{"compound": "Ta2P3", "space_group": "P-6m2, hexagonal", "method": "rev-vdW-DF2", "volume [Å³/atom]": 16.8}
{"compound": "ordered Mg0.5Cd0.5O", "space_group": "R-3m, rhombohedral", "method": "HSE", "volume [Å³/atom]": 11.2}
{"compound": "HfPtCu2", "space_group": "P4/mmm, tetragonal", "method": "GGA-PBEsol", "volume [Å³/atom]": 14.8}
{"compound": "Sc2Cu3RhSi4", "space_group": "C222, orthorhombic", "method": "HSE", "volume [Å³/atom]": 14.9}
{"compound": "ordered Ba0.75Ca0.25Se", "space_group": "Cmmm, orthorhombic", "method": "DFT-LDA", "volume [Å³/atom]": 31.6}
{"compound": "Sn3S4Se2", "space_group": "C2/m", "system": "-1.5% uniaxial strain along [010]", "method": "HSE06+D3(BJ)", "volume [Å³/atom]": 22.7}
{"compound": "WRu2Zn", "space_group": "Fm-3m", "system": "at 10 GPa", "method": "LAK", "volume [Å³/atom]": 14.0}
{"compound": "Cd2HgSeTe2", "space_group": "P1, triclinic", "method": "PET-OMat-S (machine-learned potential)", "volume [Å³/atom]": 34.3}
{"compound": "La6Sb2BiAs3", "space_group": "C2, monoclinic", "method": "PET-OMat-S (machine-learned potential)", "volume [Å³/atom]": 32.6}
{"compound": "ZnMnP", "space_group": "P4/nmm", "method": "GGA-PBEsol", "remark": "doubtful: it relaxed to a cell whose proportions differ from the given one's by over 8%", "volume [Å³/atom]": 12.8}
{"compound": "ferruccite (NaBF4)", "space_group": "Cmcm", "system": "at 4.5 GPa", "method": "r²SCAN-L", "volume [Å³/atom]": 10.3, "measured": "NaBF4 (Cmcm) at ambient pressure: volume 12.11 Å³/atom (diffraction)"}
{"compound": "Cs3TlF4", "space_group": "R3m", "system": "+1% biaxial strain in the (0001) plane", "method": "GGA-PBEsol", "volume [Å³/atom]": 25.9}
{"compound": "Ga7AlS8", "space_group": "P3m1", "method": "HSE06+D3(BJ)", "volume [Å³/atom]": 20.8}
{"compound": "RePd2PtO6", "space_group": "Cmmm, orthorhombic", "method": "OFR2", "volume [Å³/atom]": 11.3}
{"compound": "Sr2Lu2Cu2SeS5", "space_group": "Cm, monoclinic", "method": "GGA-PBEsol", "volume [Å³/atom]": 20.6}
{"compound": "normal spinel dimagnesium titanate", "space_group": "Fd-3m, cubic", "method": "HSE", "volume [Å³/atom]": 10.5}
{"compound": "LaCuO2", "space_group": "P63/mmc, hexagonal", "method": "PET-MAD-S 1.6 (machine-learned potential)", "volume [Å³/atom]": 17.9, "measured": "LaCuO2 (R-3m): volume 18.10 Å³/atom (diffraction)"}
{"compound": "HfSi2GeO8", "space_group": "Cmmm, orthorhombic", "method": "r²SCAN", "volume [Å³/atom]": 9.3}
{"compound": "AsSeCl", "space_group": "P3m1", "system": "+1.5% biaxial strain in the (0001) plane", "method": "r²SCAN+D3(BJ)", "volume [Å³/atom]": 24.4}
{"compound": "CaIn3", "space_group": "Pm-3m", "method": "PBEsol+D3(BJ)", "volume [Å³/atom]": 23.4}
{"compound": "Ca2MgO3", "space_group": "Immm, orthorhombic", "method": "GGA-PBEsol", "volume [Å³/atom]": 12.2}
{"compound": "BaHgSbH", "space_group": "P4/nmm, tetragonal", "method": "PET-MAD-S 1.6 (machine-learned potential)", "volume [Å³/atom]": 25.0}
{"compound": "ZrTaNb4N6", "space_group": "P-6m2, hexagonal", "method": "r²SCAN+SOC", "volume [Å³/atom]": 10.8}
{"compound": "Zn2GeO4 (zinc orthogermanate)", "space_group": "Cmmm, orthorhombic", "method": "MS2", "volume [Å³/atom]": 10.4, "measured": "Zn2GeO4 (R-3): volume 13.41 Å³/atom (diffraction)"}
{"compound": "TiWS3Se", "space_group": "P3m1, trigonal", "method": "rVV10", "volume [Å³/atom]": 19.8}
{"compound": "CdHg2ZnS4", "space_group": "R3m, rhombohedral", "method": "GGA-PBEsol", "volume [Å³/atom]": 23.6}
{"compound": "In3Al2As4Sb", "space_group": "R3m, rhombohedral", "method": "GFN1-xTB (tight binding)", "volume [Å³/atom]": 25.8}
{"compound": "ordered In0.5Ga0.5P", "space_group": "P3m1, trigonal", "system": "P = 1.5 GPa", "method": "SevenNet-0+D3(BJ) (machine-learned potential)", "volume [Å³/atom]": 22.3}
{"compound": "TaNi", "space_group": "P4/nmm, tetragonal", "system": "+1.5% (001) biaxial strain", "method": "GGA-PBEsol", "volume [Å³/atom]": 14.3}
{"compound": "MgAgSeSO6", "space_group": "Cm, monoclinic", "method": "rMS-RPBEl", "volume [Å³/atom]": 15.3}
{"compound": "Co2ZrGe2", "space_group": "I4/mmm", "method": "r²SCAN+rVV10", "volume [Å³/atom]": 14.2}
{"compound": "BaNiZnF6", "space_group": "P312, trigonal", "method": "r²SCAN", "volume [Å³/atom]": 15.3}